How well do first-principles methods describe rhombohedral LaAlO3 (R-3c)?

Melting point: calculated: PET-MAD, by thermodynamic integration, by a universal potential 2059 K | experiment: 2100 °C, or 2373 K (single crystal)
C33: calculated: HSE06 hybrid DFT 399 GPa; r2SCAN0 430 GPa; MACE-MPA-0+D3(BJ) (machine-learned potential) 394.9 GPa; vdW-DF-cx 390 GPa; r2SCAN+rVV10 417 GPa; DFT (PBEsol) 405.7 GPa; DFT (PBE) 378 GPa; LAK 428 GPa; HSEsol 422 GPa; rev-vdW-DF2 382 GPa; optB88-vdW 378 GPa; PET-OMat-S (machine-learned potential) 373.3 GPa; PBE0 399 GPa; r2SCAN meta-GGA 429 GPa | experiment: 411 GPa (Brillouin scattering and ultrasound)
Formation energy: calculated: DFT (PBE) -3.274 eV/atom; revPBE+D3 -3.318 eV/atom; r2SCAN+D4 -3.682 eV/atom; SCAN+rVV10 -3.785 eV/atom; DFT-LDA -3.733 eV/atom; MACE-MPA-0+D3(BJ) (machine-learned potential) -3.584 eV/atom; r2SCANh -3.653 eV/atom; DFT (PBEsol) -3.416 eV/atom; r2SCAN0 -3.706 eV/atom; AM05 -3.351 eV/atom; HSE06 hybrid DFT -3.442 eV/atom; PBE0 -3.474 eV/atom; MS1 -3.477 eV/atom; r2SCAN+D3(BJ) -3.678 eV/atom | experiment: -1801.6 kJ/mol, or -3.7345 eV/atom (formation enthalpy, perovskite, 298 K); -3588 kJ/mol for La2Al2O6, or -3.7185 eV/atom (formation enthalpy, 298 K)